Within DFT-PBEsol, PdNi (R-3m, #166) is found to have a magnetization M of 0.5 μB per atom.
The (10-10) surface of NiFe (R-3m, #166) (film thickness 5.7 Å) was studied in DFT-PBE, where its magnetization M equals 1.7 μB per atom.
Within DFT (LDA), the (001) surface of β-MnB (film thickness 6.2 Å) is found to have a magnetization M of 0.7 μB per atom.
Within DFT-PBE, the (110) surface of PdNiAu2 (P4/mmm, #123) (film thickness 6.2 Å) is found to have a magnetization M of 0.2 μB per atom.
The (101) surface of L10 NiPt (P4/mmm, #123) (film thickness 8.7 Å) was studied in DFT-PBE, where its magnetization M equals 0.5 μB per atom.
Mn2SiGe (P21, #4) was studied in DFT-PBEsol, where its magnetization M equals 0.5 μB per atom. As measured, MnSi0.5Ge0.5 (alloy, B20 cubic chiral, P213) has a saturation moment per atom of 0.5 μB (high-field magnetization).
Within DFT-r2SCAN, FeMn (Pm-3m, #221) is found to have a magnetization M of 3.2 μB per atom.
A sheet of Fe2PBr (P4mm) (2 layers) was studied in DFT (LDA), where its magnetization M equals 1.1 μB per atom.
Within BLYP, Fe3CoPdNi (Amm2, #38) is found to have a magnetization M of 1.7 μB per atom.
CaCu5-type LaNi5 (P6/mmm) was studied in DFT-PBEsol, where its magnetization M equals 0.2 μB per atom.
L12 Pt3Mn (Pm-3m) was studied in DFT-PBE, where its magnetization M equals 1.1 μB per atom. Experiment gives it a saturation moment per atom of 1.03 μB (Cu3Au type, 77 K).
A two-dimensional (2D) nanosheet of VSeTe (P-3m1, #164) (1 monolayer) was studied in DFT (LDA), where its magnetization M equals 0.3 μB per atom.
A thin (110)-oriented layer of FeRh (thickness of about 8 Å, with substitution of the outermost Fe by Ti) was studied in DFT-PBEsol, where its magnetization M equals 0.9 μB per atom.
HfZrFe4 (P-6m2, #187) was studied in DFT-PBEsol, where its magnetization M equals 0.9 μB per atom.
TiFeI6 (R3, #146) was studied in r2SCAN+rVV10 (remark: doubtful), where its magnetization M equals 0.5 μB per atom.
D03 Fe3Ga (Fm-3m, #225) was studied in DFT-PBEsol, where its magnetization M equals 1.5 μB per atom.
The (0001) surface of hcp Co (P63/mmc, #194) (film thickness 10.1 Å) was studied in PW91, where its magnetization M equals 1.6 μB per atom.
Within DFT-PBEsol, the (10-10) surface of CrFeSb2 (P-3m1, #164) (film thickness 13.6 Å) is found to have a magnetization M of 0.9 μB per atom.
Within DFT (LDA), the (100) surface of LiMnAs (P4/nmm) (3.8 Å film) (remark: not the ground state) is found to have a magnetization M of 1.0 μB per atom.
Within DFT-PBEsol, the (110) surface of RuRh2Co2 (I4/mmm, #139) (film thickness 3.7 Å) is found to have a magnetization M of 0.9 μB per atom.
A two-dimensional (2D) nanosheet of NiGaS2Br2 (Pmm2, #25) (1 monolayer) was studied in DFT-r2SCAN (remark: doubtful), where its magnetization M equals 0.0 μB per atom.
face-centered cubic Ni was studied in revPBE, where its magnetization M equals 0.6 μB per atom. Measurements on it find a saturation moment per atom of 0.606 μB (extrapolated to 0 K).
Sr2ZrRuO6 (I4/m, #87) was studied in DFT (LDA), where its magnetization M equals 0.2 μB per atom.
A thin (001)-oriented layer of CuZr2 (thickness of about 11 Å, with substitution of the outermost Zr by Hf) was studied in optB86b-vdW, where its magnetization M equals 0.3 μB per atom.
Within DFT (LDA), a two-dimensional (2D) nanosheet of Zn3CoBr8 is found to have a magnetization M of 0.2 μB per atom.
The (100) surface of MnVO4 (Pmn21) (8.6 Å film) was studied in DFT-PBE, where its magnetization M equals 0.7 μB per atom.
The (11-20) surface of FePtNi (P3m1, #156) (film thickness 5.3 Å) was studied in DFT-PBE, where its magnetization M equals 1.3 μB per atom.
Within WC, the (001) surface of rutile-type MnF2 (film thickness 5.0 Å) (remark: not the ground state) is found to have a magnetization M of 1.7 μB per atom.
Within LAK, FeCoPtNi9 (P3m1) is found to have a magnetization M of 1.0 μB per atom.
Within WC, the (001) surface of TiAu2 (I4/mmm, #139) (film thickness 12.7 Å) is found to have a magnetization M of 0.1 μB per atom.
The (110) surface of MnPtAs (F-43m) (4.2 Å film) was studied in DFT-PBEsol, where its magnetization M equals 1.4 μB per atom.
Within DFT-PBEsol, the (110) surface of CsCl-type VFe (film thickness 6.0 Å) (remark: doubtful) is found to have a magnetization M of 0.1 μB per atom.